Computed values

Within vdW-DF-C09, tetragonal SnSi₄C₅ (#119) is found to have a V/N of 12 Å3/atom.
Within DFT (r2SCAN), Ti2MoPtSi4 (Pm) (+1% biaxial strain in the (001) plane) is found to have a V/N of 15 Å3/atom.
m-zirconium(IV) oxide was studied in SevenNet-0 (machine-learned potential), where its V/N equals 12 Å3/atom. As measured, it has a volume of 11.88 Å³/atom (diffraction).
PbHfS3 (Pm-3m) was studied in DFT (PBE), where its V/N equals 24 Å3/atom. Experiment gives PbHfS3 (Pnma) a volume of 23.40 Å³/atom (diffraction).
trigonal Cr₄NdMg₅ (#164) was studied in DFT (PBE), where its V/N equals 23 Å3/atom.
Within PET-MAD-S 1.6 (machine-learned potential), cubic Hf₂SrBaO₆ (#225) (+1% biaxial strain in the (111) plane) is found to have a V/N of 14 Å3/atom.
monoclinic RuTaS₄ (#14) (at 10 GPa) was studied in DFT (r2SCAN), where its V/N equals 16 Å3/atom.
Cu (Fm-3m) (+2% uniaxial strain along [111]) was studied in EAM (force field), where its V/N equals 12 Å3/atom. Experiment gives unstrained Cu (Fm-3m) a volume of 11.50 Å³/atom (diffraction).
Within PET-OMat-S (machine-learned potential), monoclinic Pt₃CoGeSi₃ (#6) (-1.5% uniaxial strain along [100]) is found to have a V/N of 15 Å3/atom.
monoclinic ZnV₂O₆ (zinc metavanadate) (#12) (+1.6% biaxial strain in the (100) plane) was studied in SevenNet-0 (machine-learned potential), where its V/N equals 14 Å3/atom. In experiments on unstrained ZnV2O6 (C2), the volume is 11.07 Å³/atom (diffraction).
trigonal ZnMgO₂ (#156) was studied in rigid-ion Morse (force field), where its V/N equals 12 Å3/atom.
Within MACE-MPA-0 (machine-learned potential), rhombohedral ScGaO₃ (#167) is found to have a V/N of 12 Å3/atom.
Within DFT (r2SCAN), rhombohedral NaNbO₃ (sodium metaniobate) (#160) is found to have a V/N of 12 Å3/atom. Experiment gives NaNbO3 (Pbcm) a volume of 11.88 Å³/atom (diffraction).
monoclinic WTiBi₂O₈ (#5) (-1.2% uniaxial strain along [010]) was studied in DFT (PBE), where its V/N equals 13 Å3/atom.
trigonal LiNaSO (#156) (at 20 GPa) was studied in CHGNet 0.3.0 (machine-learned potential), where its V/N equals 12 Å3/atom.
Within r2SCAN+rVV10, monoclinic Al₃B₄N₇ (#8) (at 4 GPa) is found to have a V/N of 10 Å3/atom.
Within DFT (PBE), tetragonal SrCaGe₂O₆ (#123) is found to have a V/N of 11 Å3/atom.
cubic Rh (elemental rhodium) (#225) was studied in SCAN, where its V/N equals 14 Å3/atom. Measurements on it find a volume of 13.75 Å³/atom (diffraction).
tetragonal Ti₃HfO₈ (#115) (+0.5% biaxial strain in the (100) plane) was studied in GFN1-xTB (tight binding), where its V/N equals 11 Å3/atom.
monoclinic Ti₂NbTa₃C₆ (#5) was studied in optB88-vdW, where its V/N equals 11 Å3/atom.
Within DFT (PBE), cubic Zn₄Na₄AsP₃ (#215) is found to have a V/N of 20 Å3/atom.
Within DFT (r2SCAN), thenardite (disodium sulfate) (+1.5% biaxial strain in the (001) plane) is found to have a V/N of 13 Å3/atom. In experiments on unstrained Na2SO4 (Fddd), the volume is 12.67 Å³/atom (diffraction).
tetragonal ZnO (zinc monoxide) (#131) was studied in DFT (PBEsol), where its V/N equals 12 Å3/atom. In the lab, ZnO (P63mc) shows a volume of 11.90 Å³/atom (293 K, diffraction).
Ge2SSe (R-3m) was studied in PET-OMat-S (machine-learned potential), where its V/N equals 21 Å3/atom.